Cu₂NbSi₄Ti (P4mm) by r²SCAN -> resistivity from phonons at 300 K (in the basal plane) 14.16 μΩ cm, resistivity from phonons at 300 K (along c) 70.96 μΩ cm, electron-phonon coupling constant λ 0.153, electrons' mean free path at 300 K 17.35 nm
BCoZn (P4/nmm) by r²SCAN -> resistivity from phonons at 300 K (in the basal plane) 12.82 μΩ cm, resistivity from phonons at 300 K (along c) 22.84 μΩ cm, electron-phonon coupling constant λ 0.242, electrons' mean free path at 300 K 13.02 nm
WP (P-6m2) by r²SCAN -> resistivity from phonons at 300 K (in the basal plane) 12.54 μΩ cm, resistivity from phonons at 300 K (along c) 7.548 μΩ cm, electron-phonon coupling constant λ 0.311, electrons' mean free path at 300 K 10.64 nm [measured: WP (Pnma): electron–phonon coupling constant = 0.453 (single crystal, by McMillan's formula, McMillan formula); WP (orthorhombic MnP-type (B31), Pnma): resistivity = 40 μΩ cm (single crystal, 295 K, four-probe resistivity)]
BaIn₅ (P6/mmm) by r²SCAN -> resistivity from phonons at 300 K (in the basal plane) 32.13 μΩ cm, resistivity from phonons at 300 K (along c) 133.2 μΩ cm, electron-phonon coupling constant λ 1.163, electrons' mean free path at 300 K 3.601 nm
C₄Si₂Ta₃Ti₃ (P3m1) by r²SCAN -> resistivity from phonons at 300 K (in the basal plane) 22.53 μΩ cm, resistivity from phonons at 300 K (along c) 54.98 μΩ cm, electron-phonon coupling constant λ 0.453, electrons' mean free path at 300 K 6.421 nm
AlMg₂Y₃ (P4/mmm) by r²SCAN -> resistivity from phonons at 300 K (in the basal plane) 55.68 μΩ cm, resistivity from phonons at 300 K (along c) 60.58 μΩ cm, electron-phonon coupling constant λ 0.413, electrons' mean free path at 300 K 3.875 nm
Ag₂As₂La (P-3m1), on the lattice of Mg2LaAs2 by r²SCAN -> resistivity from phonons at 300 K (in the basal plane) 26.66 μΩ cm, resistivity from phonons at 300 K (along c) 30.03 μΩ cm, electron-phonon coupling constant λ 0.331, electrons' mean free path at 300 K 6.816 nm
W5MoAl2 (P-4m2) by r²SCAN -> resistivity from phonons at 300 K (in the basal plane) 23.52 μΩ cm, resistivity from phonons at 300 K (along c) 21.30 μΩ cm, electron-phonon coupling constant λ 0.412, electrons' mean free path at 300 K 6.074 nm
Ti2GaN (P63/mmc) by GGA-PBEsol -> resistivity from phonons at 300 K (in the basal plane) 19.98 μΩ cm, resistivity from phonons at 300 K (along c) 21.20 μΩ cm, electron-phonon coupling constant λ 0.256, electrons' mean free path at 300 K 8.621 nm
AgAl₅ (P4/mmm) by r²SCAN -> resistivity from phonons at 300 K (in the basal plane) 3.846 μΩ cm, resistivity from phonons at 300 K (along c) 8.800 μΩ cm, electron-phonon coupling constant λ 0.418, electrons' mean free path at 300 K 15.62 nm
LaSnN (P4/nmm) by r²SCAN (remark: doubtful) -> resistivity from phonons at 300 K (in the basal plane) 42.59 μΩ cm, resistivity from phonons at 300 K (along c) 826.1 μΩ cm, electron-phonon coupling constant λ 0.868, electrons' mean free path at 300 K 2.381 nm
HfMoP₄Ta₂ (P3m1) by GGA-PBEsol (remark: doubtful) -> resistivity from phonons at 300 K (in the basal plane) 42.33 μΩ cm, resistivity from phonons at 300 K (along c) 66.73 μΩ cm, electron-phonon coupling constant λ 0.182, electrons' mean free path at 300 K 8.875 nm
AgAl₃IrMo₃ (P3m1) by r²SCAN -> resistivity from phonons at 300 K (in the basal plane) 158.0 μΩ cm, resistivity from phonons at 300 K (along c) 34.12 μΩ cm, electron-phonon coupling constant λ 0.554, electrons' mean free path at 300 K 4.208 nm
Ag₂PtZn (P4mm) by r²SCAN -> resistivity from phonons at 300 K (in the basal plane) 4.210 μΩ cm, resistivity from phonons at 300 K (along c) 3.800 μΩ cm, electron-phonon coupling constant λ 0.188, electrons' mean free path at 300 K 27.99 nm
CaPdPtGa2 (I-4m2) by r²SCAN -> resistivity from phonons at 300 K (in the basal plane) 24.32 μΩ cm, resistivity from phonons at 300 K (along c) 19.36 μΩ cm, electron-phonon coupling constant λ 0.447, electrons' mean free path at 300 K 7.267 nm
SbSc₂ (P4/nmm) by GGA-PBEsol -> resistivity from phonons at 300 K (in the basal plane) 29.21 μΩ cm, resistivity from phonons at 300 K (along c) 172.3 μΩ cm, electron-phonon coupling constant λ 0.252, electrons' mean free path at 300 K 4.684 nm
MoSi₂Ti₃ (P-3m1) by r²SCAN -> resistivity from phonons at 300 K (in the basal plane) 65.93 μΩ cm, resistivity from phonons at 300 K (along c) 40.34 μΩ cm, electron-phonon coupling constant λ 0.580, electrons' mean free path at 300 K 2.840 nm
C₂Mo₂V (R-3m), on the lattice of Ta2VC2 by GGA-PBEsol -> resistivity from phonons at 300 K (in the basal plane) 39.02 μΩ cm, resistivity from phonons at 300 K (along c) 56.90 μΩ cm, electron-phonon coupling constant λ 1.149, electrons' mean free path at 300 K 1.914 nm
InPt₂SrZn (I-4m2) by r²SCAN -> resistivity from phonons at 300 K (in the basal plane) 12.39 μΩ cm, resistivity from phonons at 300 K (along c) 11.01 μΩ cm, electron-phonon coupling constant λ 0.343, electrons' mean free path at 300 K 11.59 nm
AsNb₃P₂ (P-6m2) by r²SCAN (remark: doubtful) -> resistivity from phonons at 300 K (in the basal plane) 35.54 μΩ cm, resistivity from phonons at 300 K (along c) 16.24 μΩ cm, electron-phonon coupling constant λ 0.094, electrons' mean free path at 300 K 18.88 nm
ZnGeAs2 (R3m) by r²SCAN (remark: doubtful) -> resistivity from phonons at 300 K (in the basal plane) 59.87 μΩ cm, resistivity from phonons at 300 K (along c) 118.2 μΩ cm, electron-phonon coupling constant λ 0.171, electrons' mean free path at 300 K 12.90 nm
CuMgZr₄ (P4/mmm) by r²SCAN -> resistivity from phonons at 300 K (in the basal plane) 52.77 μΩ cm, resistivity from phonons at 300 K (along c) 128.6 μΩ cm, electron-phonon coupling constant λ 0.476, electrons' mean free path at 300 K 3.846 nm
Al₄V₂Y (I4/mmm), on the lattice of YNb2Al4 by r²SCAN -> resistivity from phonons at 300 K (in the basal plane) 37.29 μΩ cm, resistivity from phonons at 300 K (along c) 39.46 μΩ cm, electron-phonon coupling constant λ 0.307, electrons' mean free path at 300 K 5.609 nm
Cu₃Ni (I4/mmm) by GGA-PBEsol -> resistivity from phonons at 300 K (in the basal plane) 2.481 μΩ cm, resistivity from phonons at 300 K (along c) 2.039 μΩ cm, electron-phonon coupling constant λ 0.081, electrons' mean free path at 300 K 36.33 nm [measured: Cu0.75Ni0.25 (alloy, Fm-3m): resistivity = 30.6 μΩ cm (polycrystal, 293 K, annealed, nominal composition)]
B₄HfTi (P6/mmm) by r²SCAN -> resistivity from phonons at 300 K (in the basal plane) 5.315 μΩ cm, resistivity from phonons at 300 K (along c) 7.719 μΩ cm, electron-phonon coupling constant λ 0.121, electrons' mean free path at 300 K 40.20 nm
AuCoIn₃ (P3m1), at 3 GPa by r²SCAN -> resistivity from phonons at 300 K (in the basal plane) 8.301 μΩ cm, resistivity from phonons at 300 K (along c) 17.06 μΩ cm, electron-phonon coupling constant λ 0.149, electrons' mean free path at 300 K 19.99 nm
AgCu₃Pt₂ (P3m1) by r²SCAN -> resistivity from phonons at 300 K (in the basal plane) 3.268 μΩ cm, resistivity from phonons at 300 K (along c) 4.675 μΩ cm, electron-phonon coupling constant λ 0.163, electrons' mean free path at 300 K 26.66 nm
CuRh₂W (I4/mmm) by r²SCAN -> resistivity from phonons at 300 K (in the basal plane) 11.76 μΩ cm, resistivity from phonons at 300 K (along c) 6.939 μΩ cm, electron-phonon coupling constant λ 0.243, electrons' mean free path at 300 K 11.36 nm
GeNbSi₇W₃ (P4mm) by r²SCAN -> resistivity from phonons at 300 K (in the basal plane) 17.42 μΩ cm, resistivity from phonons at 300 K (along c) 37.14 μΩ cm, electron-phonon coupling constant λ 0.204, electrons' mean free path at 300 K 16.57 nm
P₂Ru₂Sr (I4/mmm) by GGA-PBEsol -> resistivity from phonons at 300 K (in the basal plane) 25.52 μΩ cm, resistivity from phonons at 300 K (along c) 21.22 μΩ cm, electron-phonon coupling constant λ 0.311, electrons' mean free path at 300 K 8.642 nm
MoPt₅ (P-62m) by r²SCAN -> resistivity from phonons at 300 K (in the basal plane) 43.77 μΩ cm, resistivity from phonons at 300 K (along c) 93.22 μΩ cm, electron-phonon coupling constant λ 0.654, electrons' mean free path at 300 K 2.029 nm
LiMg₂Zr (P4/mmm), on the lattice of Mg2ZrCu by GGA-PBEsol -> resistivity from phonons at 300 K (in the basal plane) 17.88 μΩ cm, resistivity from phonons at 300 K (along c) 49.39 μΩ cm, electron-phonon coupling constant λ 0.571, electrons' mean free path at 300 K 5.787 nm